Calculated properties

When anglesite (PbSO4) (Pnma) is calculated with PBE0, the calculated smallest direct gap is 6.60 eV. When HoVO4 (I41/amd) is measured, the volume is 12.98 Å³/atom (diffraction). When HoVO4 (I41/amd) is calculated with PBE+U, the volume is 13.5 A^3/atom. Experiment gives CrCl3 (P3212) a volume of 22.60 Å³/atom (diffraction). We ran LAK on CrCl₃ (C2/m, no. 12) and found that its volume is 23.1 A^3/atom. We ran HSE06+D3 on α-CoI₂ (P3̄m1, no. 164) (remark: D3 may have made this false) and found that its calculated band-gap energy is 2.65 eV. Experimentally, BaO (Fm-3m) has a highest zone-centre phonon of 146 cm⁻¹ (infrared TO mode). When rock-salt BaO (Fm-3m) is calculated with optB88-vdW (remark: without LO-TO splitting), the maximum zone-center phonon frequency (no LO-TO splitting) is 108 cm-1. Experiment gives Cd (P63/mmc) a shear modulus of 24.1 GPa, a Young's modulus of 55 GPa (close-packed hexagonal), a Poisson's ratio of 0.3 (293 K, isotropic solid), a C11 of 121 GPa (hcp, single crystal), a C12 of 39.5 GPa (hcp, single crystal, 300 K, adiabatic) and a C13 of 40.6 GPa (single crystal, 298 K). We ran HSE06 hybrid DFT on hcp Cd and found that its isotropic shear modulus is 25.7 GPa, its Young's modulus (isotropic average) is 65.6 GPa, its polycrystalline Poisson's ratio ν is 0.275, its elastic tensor component C11 is 110 GPa, its elastic tensor component C12 is 37.5 GPa and its elastic tensor component C13 is 32.5 GPa. Experimentally, PbMg2 (Fm-3m) has a formation enthalpy of -52.7 kJ/mol (fluorite, 298 K). When antifluorite PbMg₂ is calculated with optB88-vdW, the ΔHf is -0.12 eV atom⁻¹. When TaNi3 (P21/m) is calculated with B3LYP, the m_spin(Ni) is 0.00 μB. When NbNaO3 (Pbcm) is measured, a = 3.915 Å (perovskite, on the paper's own axes). When antiferroelectric orthorhombic NbNaO₃ (Pbcm, no. 57) is calculated with vdW-DF-cx, the length of lattice vector a is 5.516 Å, the b is 5.576 Å and the c is 15.527 Å. When YbTe (Fm-3m) is measured, the zone-centre LO phonon is 145 cm⁻¹ (IR). We ran HSE06 hybrid DFT on B1 YbTe and found that its highest zone-center phonon frequency with LO-TO splitting is 139 cm-1 and its LO phonon frequency at Γ is 139 cm-1. When SnSr2S3F2 (Pnma) is measured, a = 5.936, b = 18.842, c = 5.949 Å (diffraction, on the paper's own axes). We ran revPBE+D3 on SnSr₂S₃F₂ (Pnma, no. 62) and found that its length of lattice vector a is 5.912 Å, its b is 19.016 Å and its c is 5.887 Å. In experiments on Fe3Al2Si3O12 (Ia-3d), the volume is 9.54 Å³/atom (100 K, diffraction). When Fe3Al2Si3O12 (Ia-3d) is calculated with PBE0, the volume is 9.6 A^3/atom. Experimentally, LuPd (Pm-3m) has a = 3.415 Å (CsCl type). We ran r2SCAN+D3 on CsCl-type LuPd (Pm-3m) and found that its length of lattice vector a is 3.395 Å. In experiments on Au2Nb (P6/mmm), the volume is 16.89 Å³/atom (diffraction). We ran r2SCAN0 on Au₂Nb (P6/mmm, no. 191) and found that its volume is 16.9 A^3/atom. In experiments on Cs2ZnGe3Te8 (P212121), a = 8.134, b = 13.114, c = 18.826 Å (293 K, diffraction, on the paper's own axes). We ran HSE06 hybrid DFT on Cs2ZnGe3Te8 (P212121) and found that its length of lattice vector a is 8.268 Å, its b is 14.097 Å and its c is 18.997 Å. In the lab, Ce6Si4S17 (P-1) shows a band gap of 2.56 eV (triclinic). We ran PBE0 on Ce₆Si₄S₁₇ (P1̄, no. 2) (structure from r2SCAN relaxation) and found that its calculated band-gap energy is 4.31 eV. Measurements on ScCo2 (Fd-3m) find a = 6.89 Å (diffraction). We ran RPBE on ScCo2 (Fd-3m) and found that its length of lattice vector a is 6.970 Å. Experiment gives Tl4CdI6 (P4/mnc) a volume of 37.19 Å³/atom (293 K, diffraction). We ran vdW-DF2 on Tl4CdI6 (P4/mnc) and found that its volume is 43.1 A^3/atom. When WMgO4 (P2/c) is measured, the volume is 11.00 Å³/atom (diffraction). We ran MS2 on wolframite-type WMgO₄ (P2/c, no. 13) and found that its volume is 10.9 A^3/atom. We ran r2SCANh on CuSiO₃·H₂O dioptase and found that its B0 is 102 GPa. When La₃Si₂ (P4/mbm, no. 127) is calculated with vdW-DF-cx, the ΔHf is -0.67 eV atom⁻¹. Measurements on TiYO3 (Pnma) find an ordered moment of 0.77 μB (powder, for Ti, low temperature, neutron diffraction). When perovskite TiYO₃ (Pnma, no. 62) is calculated with B3LYP, the m_spin(Ti) is 0.68 μB. We ran PBEsol, harmonic, on the crystal relaxed again in that on calcite-type FeBO₃ (remark: without LO-TO splitting) and found that its maximum zone-center phonon frequency (no LO-TO splitting) is 1185 cm-1. In the lab, Cr2CoO4 (Fd-3m) shows a = 8.329 Å. When Cr₂CoO₄ spinel is calculated with vdW-DF2, the length of lattice vector a is 8.522 Å.